Within DFT-HSE06, the tantalum ruthenium silicide TaRu5Si4 in P4/mmm (at p = 2 GPa) is found to have a softest optical mode frequency at q = 0 (negative if unstable) of -44.57 cm-1. hcp Mn in P63/mmc was studied in BEEF-vdW, where its volume equals 10.8 Å3/atom. Experimentally, Mn (I-43m) has a volume of 12.20 Å³/atom (diffraction). BaAu2ZnGa in I-4m2 was studied in HSE12s, where its DOS within ~0.2 eV of EF equals 0.435 states/eV per atom. Within DFT (LDA), half-Heusler RhSnTa is found to have a volume of 18.7 Å3/atom. Within DFT-HSE06, the calcium tin oxide Ca2SnO4 in P21/m (at p = 4 GPa) is found to have a calculated lowest direct band-gap energy E_dir of 4.214 eV. Experimentally, Ca2SnO4 (Pbam) at ambient pressure has a band gap of 5.05 eV. Within DFT-r2SCAN, the vanadium gold tin carbide V4AuSnC2 in P-6m2 is found to have an E_f of -0.43 eV per atom. Within DFT-r2SCAN, B2NP in P-4m2 (under biaxial strain of -1.5% in the (110) plane) is found to have a softest optical mode frequency at q = 0 (negative if unstable) of 271.0 cm-1. Within vdW-DF-C09, intermetallic AuCd5 in P-62m is found to have a DOS within ~0.2 eV of EF of 0.200 states/eV per atom. Within r2SCAN+D3(BJ)-ATM, the aluminum nitride Al5N4 in R-3m is found to have a DOS within ~0.2 eV of EF of 0.039 states/eV per atom. Within PET-OMat-S (machine-learned potential), the beryllium cadmium selenide BeCdSe2 in Cm is found to have a compression modulus of 56 GPa. the indium gallium aluminum arsenide In2GaAlAs4 in R3m was studied in DFT-r2SCAN, where its volume equals 25.6 Å3/atom. Within WC, the palladium nickel fluoride PdNiF6 in R-3 is found to have a net magnetic moment μ of 0.25 μ_B/atom. As measured, it has a saturation moment per atom of 0.177 μB (LiSbF6 type, 4.2 K, magnetization vs 1/H). the europium palladium copper phosphide Eu2PdCuP2 in P-6m2 was studied in MACE-MPA-0 (machine-learned potential), where its compression modulus equals 73 GPa. Within DFT (LDA), the cadmium mercury zinc telluride CdHg2ZnTe4 in P-4m2 (under biaxial strain of +2% in the (110) plane) (remark: without LO-TO splitting) is found to have an ω_max(Γ) of 176 cm-1. Within PET-OMat-S (machine-learned potential), Pb2SeTe in I-42d is found to have an E_f of -0.32 eV per atom. Within DFT-r2SCAN, SbAsO4 in I41md (on the lattice of RuAsO4) (remark: without LO-TO splitting) is found to have an ω_max(Γ) of 979 cm-1. the cesium indium telluride CsInTe in P3m1 was studied in AK13, where its direction-averaged optical dielectric constant equals 5.370 and its n_avg (long-wavelength limit, mean over directions) equals 2.317. intermetallic BaMgZnAl in F-43m (at p = 1.5 GPa) was studied in PET-OMAD-S (machine-learned potential), where its softest optical mode frequency at q = 0 (negative if unstable) equals 92.01 cm-1. intermetallic NaBeBi in P63/mmc was studied in DFT-HSE06, where its calculated band gap Eg equals 1.29 eV. Within vdW-DF-cx, Au2Al2STeSe2 in C2 is found to have an average electron effective mass of 0.21 m₀. Within MACE-MPA-0 (machine-learned potential), CsLi2RbS4Sn2 in Cm is found to have an E_f of -0.97 eV per atom. Within TASK, Cl4Na2O2Ru in I4/mmm (remark: doubtful) is found to have a harmonic mean of the directional hole effective masses of 2.384 m₀. Within PBEsol+D3(BJ), the lanthanum copper sulfide LaCuS2 in P3m1 (at p = 3 GPa) is found to have a volume of 20.2 Å3/atom. When LaCuS2 (P21/c) at ambient pressure is measured, the volume is 20.86 Å³/atom (diffraction). Ba2GePbZn2 in Amm2 was studied in HISS, where its volume equals 30.4 Å3/atom.